Calculated properties

formula & space group & system & theory & volume [Å³ per atom] & lab value \\
\hline
Hf1 O6 Ru1 Sn2 & P4/mmm & - & DFT (PBEsol) & 12.8 & - \\
Cu2ZnGeTe4 & I-42m & +1.6% biaxial strain in the (001) plane & PBE+D3(BJ) & 27.8 & - \\
NiO (nickel oxide) & R-3m & - & rigid-ion Morse (force field) & 9.2 & NiO (Fm-3m): volume 9.11 Å³/atom (diffraction) \\
As4 In5 Sb1 & R3m & - & DFT (PBEsol) & 29.5 & - \\
Ge1 Ir1 Pd1 Si1 & Pmn21 & - & DFT (PBEsol) & 14.9 & - \\
As1 Be1 K4 P1 & R3m & - & DFT (PBE) & 33.9 & - \\
Hg1 Sr1 & Pm-3m & - & DFT (PBEsol) & 30.2 & volume 30.16 Å³/atom (diffraction) \\
Cu1 Ni1 & Cmmm & - & EAM (force field) & 11.9 & - \\
C2 N3 Nb4 Ti1 & R3m & - & DFT (PBE) & 10.9 & - \\
K2 O6 Ti1 W1 & P4/mmm & - & DFT (PBEsol) & 12.0 & - \\
Na2 Nb1 O6 Ta1 & R3 & -1.5% biaxial strain in the (0001) plane & SevenNet-0+D3(BJ) (machine-learned potential) & 11.9 & - \\
hcp Zn & P63/mmc & +1% uniaxial strain along [0001] & DFT (PBEsol) & 14.3 & unstrained Zn (P63/mmc): volume 15.21 Å³/atom (diffraction) \\
L12-ordered AgAu3 & - & - & SevenNet-l3i5 (machine-learned potential) & 18.1 & - \\
Hg8 S7 Se1 & P3m1 & - & DFT-LDA & 25.1 & - \\
Ge1 Sb1 Sc1 Se4 & I-4m2 & - & DFT (PBEsol) & 24.1 & - \\
Li1 O1 Rb1 & P63/mmc & - & SCAN & 15.2 & Li1 O1 Rb1 (Pnma): volume 17.11 Å³/atom (diffraction) \\
Hg2 S1 Te1 & P3m1 & - & r2SCAN meta-GGA & 30.8 & - \\
WV6N7 & R-3 & - & PET-OMat-S (machine-learned potential) & 9.0 & - \\
In1 Te2 & P-3m1 & -1% biaxial strain in the (001) plane & PW91 & 31.3 & - \\
CsCl-type CoGa & - & - & DFT (PBEsol) & 11.5 & volume 11.92 Å³/atom (diffraction) \\
B2 Te5 & I4/m & - & DFT (PBE) & 28.0 & - \\
Mo2 N4 W1 Zr1 & P2/m & at 3 GPa & r2SCAN meta-GGA & 10.5 & - \\
rock-salt ScN & Fm-3m & -3% biaxial strain in the (001) plane & BLYP & 11.3 & unstrained ScN (Fm-3m): volume 10.94 Å³/atom (diffraction) \\
Al3 In1 O6 & R32 & - & PET-OMAD-S+D3(BJ) (machine-learned potential) & 9.4 & - \\